ordered GeS0.5Te0.5 (R3m) by PBEsol => volume 22 Å³ per atom
Al5Ga2P2As5 (R3m) by PBE => lattice constant a 4.011 Å, lattice constant c 68.74 Å, density 3.698 g/cm³, mean distance to the nearest neighbour 2.441 Å
Mo2Al (Fm-3m) by PBE => density 6.846 g/cm³, mean distance to the nearest neighbour 2.583 Å, lattice constant a 5.966 Å, mean distance from the Al site to its 8 nearest neighbours 2.583 Å
vacancy-ordered double perovskite cesium tellurium chloride by PET-OMAD-S (machine-learned potential) => volume 32 Å³ per atom; vs experiment: volume 31.65 Å³/atom (diffraction)
SnHfSe4 (P-3m1) by GW (G0W0@PBE) => computed band gap 0.9 eV
Co6WTa (P-6m2) by PBEsol => density 13.09 g/cm³, mean distance to the nearest neighbour 2.461 Å, lattice constant a 5.080 Å, lattice constant c 4.078 Å, mean distance from the W site to its 12 nearest neighbours 2.540 Å
GaInScN3 (Imm2) by PBEsol => formation energy -0.7 eV per atom
FeNi (R-3m), biaxially strained by +1.5% in the (0001) plane by EAM (force field) => volume 11 Å³ per atom; vs experiment: unstrained FeNi (P4/mmm): volume 11.49 Å³/atom (diffraction)
GaN (gallium nitride) (P63/mmc) by LDA => volume 10 Å³ per atom; vs experiment: GaN (P63mc): volume 11.52 Å³/atom (diffraction)
Ni3Nb (Pmmn) by MACE-MPA-0 (machine-learned potential) => formation energy -0.3 eV per atom; vs experiment: formation enthalpy -127.2 kJ/mol, or -0.3296 eV/atom (powder, calorimetry)
TiZrO4 (Pc), on the lattice of HfZrO4 by PBE => mean distance to the nearest neighbour 1.960 Å, mean distance from the Ti site to its 7 nearest neighbours 2.166 Å
Ta2NaS4, nanosheet by PBEsol => mean distance to the nearest neighbour 2.509 Å, height between the outermost atoms 10.17 Å, lattice constant a 3.344 Å, mean distance from the Na site to its 6 nearest neighbours 2.787 Å
ZrPCl (P3m1), biaxially strained by -1.2% in the (0001) plane by PBE+D3(BJ) (remark: without LO-TO splitting) => highest zone-center phonon 366 cm⁻¹
ZrHfGeO6 (P3m1) by PBEsol => computed band gap 2.1 eV
TaNaOH3 (P-1) by r2SCAN (remark: doubtful: it includes the strain energy of another functional's geometry) => formation energy -0.8 eV per atom
Ni4Fe3Mn (I4/mmm) by PET-OMat-S (machine-learned potential) => volume 11 Å³ per atom
BiSbSeTe2, sheet by PBEsol => ionization energy 5.3 eV
ordered Sn0.25Si0.75 (P21/m), lattice fixed to that of GeSi3 by LDA (remark: doubtful) => density of states within about 0.2 eV of the Fermi level 0.178 states/eV per atom
ZrNb4CN4 (R3m), at a pressure of 7.5 GPa by SCAN => density of states within about 0.2 eV of the Fermi level 0.425 states/eV per atom
PbCdPt2Ce2 (Cm), biaxially strained by +4.5% in the (001) plane by PBE => lattice constant a 12.87 Å, lattice constant b 4.738 Å, lattice constant c 5.234 Å, density 10.45 g/cm³, mean distance to the nearest neighbour 2.840 Å, shortest distance from Ce to its first shell of neighbours 2.766 Å
SnZnPd2La2 (Pc), biaxially strained by -1.2% in the (100) plane by PBEsol => lattice constant a 6.067 Å, lattice constant b 5.795 Å, lattice constant c 8.501 Å, density 8.222 g/cm³, mean distance to the nearest neighbour 2.688 Å, shortest distance from La to its first shell of neighbours 2.925 Å
SrMg2Al (P4/mmm) by PBEsol (remark: without LO-TO splitting) => highest zone-center phonon 223 cm⁻¹
cubic silver(I) oxide (Pn-3m), biaxially strained by -0.8% in the (001) plane by PBEsol => volume 17 Å³ per atom; vs experiment: unstrained Ag2O (Pn-3m): volume 17.98 Å³/atom (diffraction)
Ta2O5 (tantala) (Cm) by PBEsol => hole mass (harmonic mean over directions) 2.278 m_e
wurtzite boron nitride, biaxially strained by +0.8% in the (10-10) plane by PET-OMat-S (machine-learned potential) => energy relative to the unstrained cell 2.280 meV/atom, mean in-plane stress, positive in tension 7.506 GPa
TiZrSr2O6 (P4/mmm) by PBEsol => computed band gap 1.8 eV
K2SbBiO6 (P4/mmm), at a pressure of 4 GPa by WC => volume 14 Å³ per atom
phenacite-type germanium nitride, +1.5% axial strain in the [1-100] direction by PBEsol => computed band gap 2.0 eV
Sr2PdTeO6 (I4/m) by WC => hole mass (harmonic mean over directions) 1.258 m_e
Mn3NiAg2O8 (P63mc) by PBE+U => magnetic moment 0.8 μB per atom
MoCo2 (Fd-3m), -0.75% uniaxial strain along [001] by MACE-MPA-0 (machine-learned potential) => energy relative to the unstrained cell 0.481 meV/atom, uniaxial stress, positive in tension -1.705 GPa
Fe2CoNi2 (I4mm) by PBEsol => magnetic moment 1.6 μB per atom